First-principles data

OFR2 run on V₆GaIr (F4₁32), 2 + 2 superlattice (remark: doubtful: it includes the strain energy of another functional's geometry) finished: formation energy = -0.38 eV/atom
RPA@r2SCAN run on Ta₂Al₃ (C2/m) finished: formation energy = -0.25 eV/atom; vs experimental value: Ta2Al3 (phase not stated): formation enthalpy = -94.6 kJ/mol, or -0.196 eV/atom (298 K, Knudsen effusion mass spectrometry)
BEEF-vdW run on Ta₃Ag (P4/mmm) finished: volume = 18.3 Å³/atom
PET-OMat-S (machine-learned potential) run on Co2NiPdSi4 (P1), 1 + 1 superlattice finished: volume = 11.9 Å³/atom
MACE-MPA-0 (machine-learned potential) run on scandium aluminate (Pm-3m) finished: formation energy = -3.00 eV/atom
SOGGA run on Ni8N (Fm-3m) finished: net magnetic moment = 0.26 μB/atom
PBEsol0 run on rock-salt zinc oxide (Fm-3m) (remark: doubtful: the result may have an error that comes from the set-up or the analysis) finished: bulk modulus = 172 GPa; vs experimental value: bulk modulus = 202.5 GPa (powder, 300 K, high-pressure X-ray diffraction)
vdW-DF-C09 run on ZrTiIr₆ (Fm-3m), 1 + 1 superlattice finished: density of states within about 0.4 eV of the Fermi level = 0.751 states/eV per atom
HSE06 run on TiNiPt₂AlGa (Pmm2), 2 + 2 superlattice finished: calculated band gap = 0.00 eV
PBEsol run on Mo₄IrRhCo₂ (P4/mmm), 1 + 1 superlattice finished: density of states within about 0.4 eV of the Fermi level = 0.700 states/eV per atom, shear modulus (Hill average) = 149.2 GPa, Young's modulus (Hill average) = 383.6 GPa, Poisson's ratio (Hill average) = 0.285, longitudinal speed of sound in a polycrystal = 6.369 km/s, transverse speed of sound in a polycrystal = 3.490 km/s
MS2 run on BSiGeAs (I2₁2₁2₁), 1 + 1 superlattice (remark: doubtful: it includes the strain energy of another functional's geometry) finished: formation energy = -0.01 eV/atom
r2SCAN run on rock-salt vanadium carbide (Fm-3m) finished: volume = 8.9 Å³/atom; vs experimental value: volume = 9.14 Å³/atom (diffraction)